First-principles data

In the lab, CdTe (F-43m) at ambient pressure shows a volume of 34.01 Å³/atom (diffraction).
Task: estimate the Stillinger-Weber (force field) result for zinc-blende CdTe in F-43m (at 2 GPa).
Answer: volume 32 Å3/atom

Task: estimate the LDA result for Ni1 Rb2 Te2 in Immm.
Answer: volume 31 Å3/atom

Task: estimate the SevenNet-l3i5 (machine-learned potential) result for O9 Pb3 Sn2 Zr1 in Amm2.
Answer: volume 15 Å3/atom

In the lab, Ti2Pd (I4/mmm) shows a volume of 16.00 Å³/atom (diffraction).
Q: What does MACE-MPA-0 (machine-learned potential) give for MoSi2-type Ti2Pd in I4/mmm?
A: The volume is 16 Å3/atom.

As measured, unstrained C (Fmmm) has a volume of 8.74 Å³/atom (diffraction).
Task: estimate the LDA result for C in Fmmm (+1% [100] uniaxial strain).
Answer: volume 8 Å3/atom

Task: estimate the r2SCAN result for O6 Pb1 Sn1 Ti2 in P4/mmm (pressurized to 6 GPa).
Answer: volume 12 Å3/atom

Q: What does EAM (force field) give for Ag1 Mo1 in Pmma?
A: The volume is 17 Å3/atom.

Task: estimate the PBE+D3(BJ) result for S4 Ti1 V1 in P-3m1 (-0.8% (0001) biaxial strain).
Answer: volume 17 Å3/atom

Q: What does PET-OMat-S (machine-learned potential) give for Hg3 Se1 Te2 in C2221?
A: The volume is 35 Å3/atom.

Task: estimate the PBE result for CuGaPCl in I212121 (-0.5% biaxial strain in the (001) plane).
Answer: volume 22 Å3/atom

Task: estimate the PBE result for Zn2Sb in P4/nmm.
Answer: volume 21 Å3/atom

Task: estimate the LDA result for CdMgSSe in P3m1.
Answer: volume 25 Å3/atom